Compound  Space group  Theory  Mean atomic volume [Å^3/atom]  experiment
ordered LiBa0.5Sr0.5I3  #38  r2SCAN  36  -
URuGe  #62  r2SCAN  19  -
LuTaO4  #141  r2SCAN  14  LuTaO4 (P2/c): volume 11.92 Å³/atom (diffraction)
Li4LaAl8  #139  PBE  17  -
AgTiF6  #2  r2SCAN  14  volume 14.10 Å³/atom (diffraction)
GdCoSi3  Pm-3m  r2SCAN  17  -
FeNbF6  Fm-3m  PBE  17  FeNbF6 (R-3): volume 14.92 Å³/atom (diffraction)
Cs2Au2Hg  Ibam  PBE  44  -
Cs2Hg3Te4  P42/mcm  r2SCAN  39  -
HgPdV2S4  #12  PBEsol  17  -
Ba5H2Se3F10  #1  r2SCAN+rVV10  18  -
Na2Rh9Tl2Pb6  P6/mmm  r2SCAN  20  -
ZnAl2Se4  #121  r2SCAN  24  ZnAl2Se4 (I-4): volume 23.58 Å³/atom (diffraction)
Ba3CaMg2Ge3  P21/m  PBE  31  -
wurtzite InSb  -  HSEsol  34  InSb (F-43m): volume 33.85 Å³/atom (diffraction)
VO(OH)  #62  r2SCAN+U  9  -